First-principles data

1. LaYTe6 (Amm2, orthorhombic), +1% (001) biaxial strain: DFT-LDA cell volume per atom 30 A^3/atom
2. gallium(III) sulfide (R-3c, rhombohedral), +3.6% (0001) biaxial strain: DFT (PBEsol) (remark: without LO-TO splitting) highest optical phonon frequency at Γ 343 cm⁻¹; vs experimental value: unstrained Ga2S3 (Cc): highest zone-centre phonon 407 cm⁻¹ (powder, Raman scattering)
3. ReMoO6 (P4/mmm): DFT (PBE) volumetric mass density 5.758 g/cm³, average nearest-neighbor distance 1.880 Å, length of lattice vector a 5.365 Å, unit cell dimension c 3.789 Å, mean Re-site bond distance (CN = 6) 1.879 Å
4. SrCa3Zn2N4 (Amm2): DFT (PBEsol) (remark: doubtful) harmonic average of the effective mass of holes over crystal directions 0.762 m₀
5. ordered Zn0.5Cd0.5Se0.5Te0.5 (Pmm2, orthorhombic), +2% [010] uniaxial strain, lateral dimensions fixed: PBE+D4 electron band mass 0.06 m₀
6. ordered InTe0.5Se0.25S0.25 (P3m1, trigonal), under uniaxial strain of -1% in the [11-20] direction: PBE+D3 energy relative to the unstrained structure 0.474 meV atom⁻¹, longitudinal stress in uniaxial tension (+) or compression (−) -0.489 GPa
7. scandium niobate (Cmmm, orthorhombic), sheared by +6.75% between the [001] and [100] axes: r2SCAN meta-GGA calculated Eg 2.4 eV; vs experimental value: ScNbO4 (P2/c): optical gap 4.8 eV (from a fit with excitons, not a Tauc plot, at room temperature, by diffuse reflectance, on a powder)
8. TaTiWMo (Pmmn, orthorhombic): DFT (PBEsol) density of states N(E) averaged over approximately EF ± 0.2 eV 0.990 states/eV per atom
9. MnP-type PdGe (Pnma): revTPSS density of states N(E) averaged over approximately EF ± 0.2 eV 0.287 states/eV per atom
10. HfNb3C2N2 (P-6m2, hexagonal): DFT (PBE) bulk modulus K 287 GPa
11. ordered W0.5Mo0.5O3 (Pmma, orthorhombic): DFT (PBE) length of lattice vector a 7.540 Å, cell parameter along the b axis 7.539 Å, unit cell dimension c 4.066 Å, volumetric mass density 5.399 g/cm³, average nearest-neighbor distance 1.822 Å
12. C, sheet, -1.5% biaxial strain in its plane: DFT (PBE) (remark: doubtful) work function Φ 4.4 eV
13. K4CdP2 (R-3m, rhombohedral), under uniaxial strain of +0.8% in the [11-20] direction: MS2 calculated Eg 1.1 eV
14. HfZr2GeO8 (P-4m2): MACE-MPA-0 (machine-learned potential) formation enthalpy -3.0 eV atom⁻¹
15. ordered LaAg2Mg0.5Cd0.5 (P4/mmm, tetragonal): WC+SOC density of states N(E) averaged over approximately EF ± 0.2 eV 0.957 states/eV per atom
16. SnGeAs2 (I-42d): optB88-vdW density of states N(E) averaged over approximately EF ± 0.2 eV 0.284 states/eV per atom
17. titanium dioxide (P3221, trigonal): revPBE electron band mass 1.19 m₀; vs experimental value: TiO2 (anatase, I41/amd): electron mass 1 m_e (single crystal)
18. ScAuSi (P-6m2, hexagonal), -1.5% (0001) biaxial strain, out-of-plane dimension fixed: r2SCAN meta-GGA energy relative to the unstrained structure 9.734 meV atom⁻¹, average in-plane stress (tensile positive) -5.995 GPa
19. rock-salt zirconium nitride: DFT (PBE) volumetric mass density 7.209 g/cm³, average nearest-neighbor distance 2.297 Å, length of lattice vector a 4.594 Å, mean Zr-site bond distance (CN = 6) 2.297 Å; vs experimental value: density 7.369 g/cm³ (B1, calculated from X-ray lattice constant), a = 4.61 Å (rock salt)
20. ordered Cs0.5Rb0.5Fe2As2 (Cmmm, orthorhombic), -1.2% (100) biaxial strain: DFT (PBE) length of lattice vector a 5.344 Å, cell parameter along the b axis 15.09 Å, unit cell dimension c 5.246 Å, volumetric mass density 5.822 g/cm³, average nearest-neighbor distance 2.579 Å, d_min(Cs–first shell) 3.535 Å
21. BeGeP2 (I-42d, tetragonal), under uniaxial strain of -1.5% in the [001] direction: PET-OMat-S (machine-learned potential) lowest ω_opt(Γ) (< 0 if imaginary) 134.0 cm⁻¹
22. SnSSe (Cm, monoclinic): PBE0 (remark: doubtful: it includes the strain energy of another functional's geometry) total energy with respect to the Cm configuration with 50% unlike-atom pairs 5.053 meV atom⁻¹
23. PbSi4C2Ge3 (R3m), +1.2% biaxial strain in the (0001) plane: DFT-LDA density of states N(E) averaged over approximately EF ± 0.2 eV 0.218 states/eV per atom
24. ordered Hf0.75Zr0.25O2 (Cmmm, orthorhombic): r2SCAN meta-GGA length of lattice vector a 7.139 Å, cell parameter along the b axis 10.10 Å, unit cell dimension c 3.570 Å, volumetric mass density 9.742 g/cm³, average nearest-neighbor distance 2.180 Å, d_min(Hf–first shell) 2.177 Å
25. TiGe (F-43m, cubic): DFT (PBE) (remark: doubtful: the cell is unstable against strain in DFT) single-crystal elastic constant C11 50.30 GPa, single-crystal elastic constant C12 64.63 GPa, single-crystal elastic constant C44 -12.69 GPa
26. Co3Zn2O8 (P63mc): r2SCAN meta-GGA cell volume per atom 10 A^3/atom
27. Ti8C5 (R-3m, rhombohedral), -1.5% (0001) biaxial strain: r2SCAN meta-GGA cell volume per atom 12 A^3/atom
28. ScBN2 (P4/mmm): DFT-LDA cell volume per atom 9 A^3/atom
29. PtNi5 (Cmmm, orthorhombic), without spin polarization: TPSS (remark: doubtful: the average over energy may be far from the value at the Fermi level itself, and can even change the other way) density of states N(E) averaged over approximately EF ± 0.4 eV 2.012 states/eV per atom
30. ordered Zn0.5Hg0.5I2 (P-4m2, tetragonal), -2.4% [100] uniaxial strain, lateral dimensions fixed: PBE+D3(BJ) calculated Eg 1.5 eV
31. Mo3SnS4Se4 (Pmm2, orthorhombic): GFN1-xTB (tight binding) (remark: doubtful: it relaxed to a cell whose proportions differ from the given one's by over 8%) cell volume per atom 19 A^3/atom
32. NbHfGa6 (C2/m, monoclinic): DFT (PBE) density of states N(E) averaged over approximately EF ± 0.2 eV 0.227 states/eV per atom